TaNbC2 (space group P-6m2, No. 187) | GGA-PBEsol | mass density: 11.29 g/cm3 | avg. NN distance rNN: 2.221 angstrom | cell length a: 3.087 angstrom | unit-cell parameter c: 5.310 angstrom | mean distance d_avg of the 6 nearest atoms from the C site: 2.222 angstrom
InAlP2 (space group P-4m2, No. 115) | rVV10 | elastic stiffness coefficient c33: 101.6 GPa | elastic stiffness coefficient c44: 48.88 GPa
PbSnSeTe (space group P4/mmm, No. 123), +1% axial strain in the [110] direction | DFT-LDA | cell length a: 4.384 angstrom | unit-cell parameter c: 6.135 angstrom | mass density: 7.500 g/cm3 | avg. NN distance rNN: 3.068 angstrom | distance from selenium to the closest atom in its first coordination shell: 3.068 angstrom | d_max from Se to its first coordination shell: 3.116 angstrom
willemite-II Si3N4 (space group I-43d) | AM05 | structural energy difference relative to the P63/m form: 77.72 meV atom⁻¹
cubic rhenium(VI) oxide, 5 GPa | GGA-PBEsol (remark: doubtful) | density of electronic states g(E) within roughly 0.2 eV on either side of the Fermi level: 0.217 states/eV per atom
SrMnO3 (strontium manganese trioxide) (space group P63/mmc, No. 194), AFM stacking of FM (0001) layers | r2SCAN meta-GGA | net magnetic moment μ: 0.00 μ_B/atom
SnSi3O8 (space group C2, No. 5), with the lattice vectors of GeSi3O8 | GGA-PBE | avg. NN distance rNN: 1.657 angstrom | mean distance d_avg of the 4 nearest atoms from the Sn site: 1.958 angstrom
Ga2B3N3P2 (space group Cm, No. 8), 5 GPa | GLLB-SC | electron effective mass: 0.44 m_e
Ti6AlSiC4 (space group P-6m2), +2% uniaxial strain along [1-100] | GGA-PBE | ⟨ε⊥⟩: -0.386 %
Cu2CN2 (space group I4/mmm), -2.25% biaxial strain in the (100) plane | MACE-MPA-0 (machine-learned potential) | elastic strain energy: -16.82 meV atom⁻¹ | mean biaxial stress (tension positive): -0.323 GPa
VNbO4 (space group P-4m2, No. 115) | GGA-PBEsol | wavenumber of the lowest-lying optical phonon at the Brillouin zone centre (negative if imaginary): -153.4 1/cm
SiGe (space group P-6m2, No. 187) | GGA-PBEsol | incompressibility: 81 GPa
La2O2Se (lanthanum oxyselenide) (space group P-3m1, No. 164) | GGA-PBEsol | wavenumber of the lowest-lying optical phonon at the Brillouin zone centre (negative if imaginary): 104.6 1/cm | mean electronic dielectric constant ε∞: 5.740 | directionally averaged long-wavelength refractive index: 2.396 | Δn (ne − no): 0.020
Zn2Ga2O5 (space group P63/mmc, No. 194) | HSE06@PBE | theoretical minimum vertical band gap: 2.772 eV
half-Heusler NbRuSb (space group F-43m) | r²SCAN+SOC | incompressibility: 181 GPa
sulvanite-type Cu3TaS4 (space group P-43m) | GGA-PBE (remark: without LO-TO splitting) | top zone-centre optical mode: 409 1/cm; vs measured: Cu3TaS4 (P-43m): highest zone-centre phonon 413 cm⁻¹ (nanostructure, Raman)
CaV2P4O14 (space group P-1, No. 2) | r2SCAN meta-GGA | net magnetic moment μ: 0.19 μ_B/atom
GeBiSbTe4 (space group C2/m, No. 12), (001) plane strained biaxially by +1% | PET-OMat-S (machine-learned potential) | elastic strain energy: 0.824 meV atom⁻¹ | mean biaxial stress (tension positive): 0.456 GPa
SrCaAsI (space group Pmm2, No. 25), +1% biaxial strain parallel to (001), zero out-of-plane strain | r2SCAN meta-GGA | hole effective mass mh* harmonically averaged over directions: 0.913 m_e
AgGaCl4 (silver tetrachlorogallate) (space group C2/m, No. 12) | PBE+D3(BJ) | electron effective mass: 0.49 m_e
löllingite-type ruthenium diarsenide, (001) plane strained biaxially by +2% | SevenNet-l3i5+D3(BJ) (machine-learned potential) (remark: without LO-TO splitting) | top zone-centre optical mode: 287 1/cm
In2GaAlS6 (space group R3, No. 146) | HSE06@PBE | theoretical band gap: 1.88 eV
Hf4CN3 (space group Pmmm, No. 47) | rSCAN | theoretical band gap: 0.00 eV
AlN (aluminium nitride) | PBE+D3(BJ) | mean electronic dielectric constant ε∞: 4.505 | directionally averaged long-wavelength refractive index: 2.123 | Δn (ne − no): 0.052; vs measured: electronic permittivity 4.6, refractive index 2.15 (at 413.3 nm)